Within r²SCAN, Li2BiAsO6 (space group No. 5) is found to have an electron effective mass m* of 0.51 m0.
Rb2InScS4 (space group P-3m1) was studied in optB86b-vdW, where its cell volume per atom equals 24.5 Å³ per atom.
Within r²SCAN, intermetallic VCu (space group No. 65) (cell parameters taken from VIr) is found to have a density of states N(E) averaged over approximately EF ± 0.2 eV of 1.283 states/eV per atom, a Fermi velocity averaged over the Fermi surface of 1.896 10⁵ m/s, a Drude ħω_p (rms average over x, y and z) of 3.318 eV and a directionally averaged resistivity–mean free path product of 11.31 10⁻¹⁶ Ω m².
Within r²SCAN, K2LiAs (potassium lithium arsenide) (space group No. 160) is found to have a mass density of 2.258 g cm⁻³, a mean nearest-neighbor separation of 3.075 Å, a lattice parameter along the a axis of 4.893 Å and an average As-site bond length (3 nearest neighbors) of 2.825 Å.
CaBi2S4 (calcium bismuth sulfide) (space group No. 166) was studied in r²SCAN+rVV10, where its cell volume per atom equals 25.4 Å³ per atom.
Within MACE-MPA-0 (machine-learned potential), intermetallic Mg2Y (space group No. 139) is found to have a G_Hill of 17.31 GPa, an E_Hill of 44.58 GPa, an elastic stiffness coefficient c11 of 50.14 GPa, an elastic stiffness coefficient c12 of 20.14 GPa, an elastic stiffness coefficient c13 of 32.49 GPa and an elastic stiffness coefficient c33 of 47.51 GPa.
Ag3SiF7 (space group No. 8) ((100) biaxial strain, ε = +4.5%) was studied in GGA-PBEsol (remark: without LO-TO splitting), where its top zone-centre optical mode equals 702 cm-1.
Within GGA-PBEsol, Zr4AlC2Sb (space group No. 187) is found to have a room-temperature resistivity of 28.2 uOhm cm.
TiV2WN4 (titanium vanadium tungsten nitride) (space group No. 156) (cell parameters taken from TiTa2WN4) was studied in GGA-PBEsol, where its density of states N(E) averaged over approximately EF ± 0.2 eV equals 0.330 states/eV per atom.
Within r²SCAN, CuAgHgSnS4 (space group No. 82) (+2.25% biaxial strain parallel to (001), zero out-of-plane strain) is found to have a calculated band gap of 0.00 eV.
rhombohedral perovskite LaCuO3 (-1.5% biaxial strain parallel to (10-10), zero out-of-plane strain) was studied in GGA-PBEsol, where its softest optical mode frequency at q = 0 (negative if unstable) equals 70.99 cm-1.
Within PET-OMat-S (machine-learned potential), intermetallic LaGd2In3 (space group No. 123) (remark: doubtful: it relaxed to a cell whose proportions differ from the given one's by over 8%) is found to have a G_Hill of 23.51 GPa, an E_Hill of 60.98 GPa, an elastic stiffness coefficient c11 of 70.74 GPa, an elastic stiffness coefficient c12 of 32.93 GPa, an elastic stiffness coefficient c13 of 45.35 GPa and an elastic stiffness coefficient c33 of 61.75 GPa.
La2Al3Si (lanthanum aluminum silicide) (space group No. 25) was studied in r²SCAN, where its Drude ħω_p (rms average over x, y and z) equals 3.169 eV and its directionally averaged resistivity–mean free path product equals 24.66 10⁻¹⁶ Ω m².
Within GGA-PBEsol, Ga2BP3 (space group No. 36) (+1.5% strain along [010], no Poisson relaxation) (remark: without LO-TO splitting) is found to have a top zone-centre optical mode of 686 cm-1.
Zn3Sc2O6 (zinc scandium oxide) (space group No. 160) was studied in GGA-PBEsol (remark: without LO-TO splitting), where its top zone-centre optical mode equals 695 cm-1.
intermetallic Sr2Ag (space group No. 140) was studied in rev-vdW-DF2 (remark: doubtful: it includes the strain energy of another functional's geometry), where its formation energy from the elements equals -0.20 eV atom⁻¹.
Within MS2, TiNbSiC (space group No. 187) is found to have a density of states N(E) averaged over approximately EF ± 0.2 eV of 0.517 states/eV per atom.
CuSeO3 (space group P-1) (at 8 GPa) was studied in HSE06+D3(BJ) (remark: not the ground state), where its cell volume per atom equals 11.0 Å³ per atom. As measured, CuSeO3 (P21/c) at ambient pressure has a volume of 13.36 Å³/atom (diffraction).
CdPb2Zn2Se5 (space group R3m) (on the lattice of CdHg2Zn2Se5) was studied in r²SCAN+SOC, where its calculated band gap equals 0.95 eV.
Within optB88-vdW, zirconium monosulfide (space group No. 129) is found to have a density of states N(E) averaged over approximately EF ± 0.2 eV of 0.714 states/eV per atom.
Within GGA-PBEsol, K2MgH4 (space group I4/mmm) is found to have a softest optical mode frequency at q = 0 (negative if unstable) of 112.0 cm-1, a mean clamped-ion dielectric constant of 3.301, a long-wavelength refractive index n∞ averaged over polarisation directions of 1.817 and a birefringence Δn (ne − no) of -0.032.
Zr3SeTe5 (space group No. 156) ((0001) biaxial strain, ε = +1.6%) was studied in mBEEF, where its density of states N(E) averaged over approximately EF ± 0.2 eV equals 0.163 states/eV per atom.
Within PET-OMat-S (machine-learned potential), NaGaAs (space group C2/m) is found to have a softest optical mode frequency at q = 0 (negative if unstable) of 79.14 cm-1.
ordered Na0.5Li1.5BF5 (space group No. 12) ((001) biaxial strain, ε = +1%) was studied in BEEF-vdW, where its calculated direct band gap equals 7.267 eV.
ordered Hf0.5Ti0.5SeTe (space group No. 10) was studied in HSE06+D3(BJ), where its bulk modulus K equals 38 GPa.
Within HSE, HfTiVN3 (hafnium titanium vanadium nitride) (space group No. 44) (remark: doubtful: a missing or small moment may come from starting with too little spin, or none) is found to have a density of states N(E) averaged over approximately EF ± 0.2 eV of 0.396 states/eV per atom.
intermetallic Y2PtCu (space group No. 123) was studied in HSE, where its softest optical mode frequency at q = 0 (negative if unstable) equals 38.15 cm-1.
Within GGA-PBEsol, HfGe4SiN8 (space group No. 160) is found to have an elastic stiffness coefficient c13 of 111.2 GPa, an elastic stiffness coefficient c33 of 407.4 GPa, an elastic stiffness coefficient c44 of 133.2 GPa, a Poisson's ratio (Voigt–Reuss–Hill average) of 0.238, a vL (polycrystal) of 7.655 km s⁻¹ and a polycrystalline transverse sound velocity of 4.487 km s⁻¹.
intermetallic VW7 (space group No. 123) was studied in r²SCAN, where its density of states N(E) averaged over approximately EF ± 0.2 eV equals 0.358 states/eV per atom.
Mg2Ge2As3P (space group C2) was studied in r²SCAN, where its electron effective mass m* equals 0.13 m0.
LaAlSeS (space group No. 6) was studied in LDA (VWN), where its electron effective mass m* equals 0.60 m0.
SiCO2Cl (space group No. 12) was studied in LMBJ, where its calculated band gap equals 2.37 eV.